Computed values

r2SCAN meta-GGA predicts that the potassium zinc oxide K2Zn3O4 (space group C2/c) has a calculated band gap of 2.0 eV.
DD-RSH-CAM with spin-orbit coupling gives Al4SbAs3 (space group P-43m) a calculated band gap of 1.3 eV.
HSE06 hybrid DFT gives LiY2SbO6 (space group P21/c) a calculated band gap of 6.2 eV.
optB86b-vdW gives Mo3SeF24 (space group Fm-3m) a calculated band gap of 4.1 eV.
r2SCAN meta-GGA gives PbZnO2 (space group P-3m1) a calculated band gap of 2.9 eV.
HSE06 hybrid DFT gives the bismuth zinc rhenium oxide BiZnReO7 (space group P-3) a calculated band gap of 2.5 eV.
HSE06 hybrid DFT gives CuAlCl4 (copper(I) tetrachloroaluminate) (space group I-4) a calculated band gap of 4.6 eV. As measured, CuAlCl4 (P-42c) has an optical gap of 4.3 eV (powder, diffuse reflectance edge).
r2SCAN meta-GGA predicts that L10 PdAg (space group P4/mmm) has a calculated band gap of 0.0 eV.
HSE06 hybrid DFT predicts that LaRhO3 (lanthanum rhodate) (space group R-3c) (non-spin-polarized) has a calculated band gap of 2.2 eV. In the lab, LaRhO3 (perovskite, Pnma) shows a band gap of 1.6 eV (approximate value).
HSE06+D3 predicts that Zn5SeS4 (space group R3m) has a calculated band gap of 2.8 eV.
evGW0 predicts that Li11Mg2Ga5Al6O24 (space group C2/m) has a calculated band gap of 8.4 eV.
r2SCAN meta-GGA predicts that the molybdenum zinc gallium nitride Mo6Zn3GaN2 (space group R32) has a calculated band gap of 0.0 eV.
HSE06 hybrid DFT gives the zinc gallium tin nitride ZnGa2SnN4 (space group I-4) a calculated band gap of 1.9 eV.
HSE06 hybrid DFT gives the cadmium zinc tin nitride CdZn3Sn4N8 (space group C2) a calculated band gap of 0.9 eV.
DD-r²SCANH with spin-orbit coupling predicts that the potassium copper selenide KCuSe (space group P6_3/mmc) has a calculated band gap of 1.5 eV.
r²SCAN+rVV10 gives Sr5Pt2CuAgSb4Cl2 (space group P3m1) a calculated band gap of 0.0 eV.
r2SCAN meta-GGA gives the nickel germanide Ni3Ge2 (space group Pnma) a calculated band gap of 0.0 eV.
r2SCAN meta-GGA predicts that SrAgScTeO6 (space group P2_1) has a calculated band gap of 3.1 eV.
HSE06 hybrid DFT predicts that B9C2N9 (space group Cm) has a calculated band gap of 2.7 eV.
r²SCAN+rVV10 predicts that the barium zinc oxide BaZn3O4 (space group I-42m) has a calculated band gap of 1.5 eV.
r2SCAN meta-GGA gives Zr2Mn2FeAl intermetallic (space group Cmcm) a calculated band gap of 0.0 eV.
HSE06 hybrid DFT predicts that GeO2 (germania) (space group Ia-3) has a calculated band gap of 4.8 eV. In experiments on GeO2 (rutile, P42/mnm), the band gap is 4.68 eV (10 K, optical absorption).
HSE06 hybrid DFT gives cotunnite-type barium fluoride a calculated band gap of 9.1 eV. When BaF2 (Fm-3m) is measured, the band gap is 10.5 eV.
G0W0 with spin-orbit coupling predicts that the calcium yttrium hafnium selenide CaY2HfSe6 (space group Fdd2) has a calculated band gap of 2.3 eV.